alpha-CuInSe2, at p = 1 GPa by PET-OMat-S (machine-learned potential) -> V/N 24.9 A^3/atom; vs experimental value: CuInSe2 (I-42d) at ambient pressure: volume 24.26 Å³/atom (diffraction)
Cd3SnTe4 (I-42m) by B1WC -> V/N 36.5 A^3/atom
As2SbSr (#12) by SevenNet-l3i5 (machine-learned potential) -> heat of formation -0.52 eV per atom
Al3Ir2Rh (#65), +2% isotropic strain within the (001) plane by DFT (PBEsol) -> V/N 13.6 A^3/atom
Cr3MoNb2 (#166), +0.5% isotropic strain within the (0001) plane by r2SCAN+SOC -> V/N 14.7 A^3/atom
L12 Rh3V, [111] axis strained uniaxially by -0.75% by hybrid DFT (HSE06) -> electronic DOS in a window of about ±0.2 eV centered on the Fermi energy 0.383 states/eV per atom, Fermi velocity averaged over the Fermi surface 6.525 10⁵ m/s, strain energy per atom 1.262 meV/atom, uniaxial stress σ (positive in tension) -4.120 GPa
CuYZn (#12) by DFT (r2SCAN) -> electronic DOS in a window of about ±0.2 eV centered on the Fermi energy 0.604 states/eV per atom, orientationally averaged unscreened plasma frequency 4.153 eV, bulk resistivity × MFP, directional mean 14.36 10⁻¹⁶ Ω m²
LiAg3Ge2O6 (P21) by DFT (r2SCAN) -> theoretical band-gap energy 0.76 eV
BeSTe2Zn2 (#186) by hybrid DFT (HSE06) (remark: without LO-TO splitting) -> highest phonon wavenumber at q = 0 (without LO–TO splitting) 587 cm⁻¹
Ca2Zn2SiAs (P-6m2) by WC (remark: doubtful: it includes the strain energy of another functional's geometry) -> heat of formation -0.56 eV per atom
LiMgRbS2 (#119), same cell size and shape as KLiMgS2 by DFT-LDA -> theoretical lowest direct bandgap 3.313 eV
CaCl4CsRb (#107), -2.4% isotropic strain within the (001) plane by hybrid DFT (HSE06) -> theoretical band-gap energy 6.42 eV
Mg2Pb2S5Sn (#160), +2.4% strain along the [0001] axis, no transverse cell relaxation by DFT (PBEsol) -> lowest q = 0 optical phonon frequency ν_opt (minus sign if imaginary) 35.08 cm⁻¹
AgNO4Zn (#82) by DFT (PBEsol) -> heat of formation -0.37 eV per atom
F8Li6Sr (#148) by DFT (PBEsol) -> static ε_r 6.8
In2S4Te (#12), -2.25% equibiaxial strain in (001), other strain components zero by DFT-LDA -> lowest q = 0 optical phonon frequency ν_opt (minus sign if imaginary) 42.94 cm⁻¹
NbNiPt2 (#59) by DFT (PBEsol) (remark: without LO-TO splitting) -> highest phonon wavenumber at q = 0 (without LO–TO splitting) 220 cm⁻¹
B2 AuMg (#221), +2.25% isotropic strain within the (001) plane by AM05+SOC -> V/N 17.4 A^3/atom; vs experimental value: unstrained AuMg (Pm-3m): volume 17.48 Å³/atom (diffraction)
Hf2NbIrO8 (Cmm2) by mBJ -> theoretical lowest direct bandgap 1.297 eV
H2RbSi (#5), +2% isotropic strain within the (100) plane by DFT (PBEsol) -> static ε_r 6.1
Cu3HgTi4 (#139) by MACE-MPA-0 (machine-learned potential) -> incompressibility 114 GPa
ordered RhZn0.5Mg0.5 (#123) by AM05 (remark: without LO-TO splitting) -> highest phonon wavenumber at q = 0 (without LO–TO splitting) 314 cm⁻¹
Al2Se3 (Cc), +2% biaxial strain in the (001) plane by HLE16 -> mean electronic dielectric constant ε_∞ 4.638, polarization-averaged long-wavelength refractive index 2.154
InAlSb2 (R3m) by DFT (PBEsol) (remark: without LO-TO splitting) -> highest phonon wavenumber at q = 0 (without LO–TO splitting) 313 cm⁻¹
cubic MgO4Ti2, +2% strain along the [001] axis, no transverse cell relaxation by DFT (PBEsol) -> lowest q = 0 optical phonon frequency ν_opt (minus sign if imaginary) 172.3 cm⁻¹
V4Au3 (P6/mmm) by DFT (PBEsol) -> electronic DOS in a window of about ±0.4 eV centered on the Fermi energy 1.305 states/eV per atom, G_H 66.30 GPa, Hill-averaged Young's modulus 177.7 GPa, stiffness matrix element C11 272.5 GPa, stiffness matrix element C12 187.3 GPa, stiffness matrix element C13 112.9 GPa
Al3BP3Sb (P3m1), at 4 GPa by hybrid DFT (HSE06) -> theoretical band-gap energy 0.00 eV
ordered W0.25Mo0.75 (#65) by GAM -> lowest q = 0 optical phonon frequency ν_opt (minus sign if imaginary) 115.7 cm⁻¹
Ag3AuY2 (#99) by hybrid DFT (HSE06) -> theoretical band-gap energy 0.00 eV
SrNb2O6 (Pbam) by mTASK -> conduction-band effective mass 0.75 m0
ordered Ga2Al0.5In0.5NAs2 (#1) by r2SCAN+rVV10 (remark: doubtful: it includes the strain energy of another functional's geometry) -> Ga2AlNAs2–Ga2InNAs2 mixing energy (Cm endmembers as reference) 6.534 meV/atom
Au2CuIn2Sn (#5) by AM05 (remark: doubtful: it includes the strain energy of another functional's geometry) -> heat of formation -0.01 eV per atom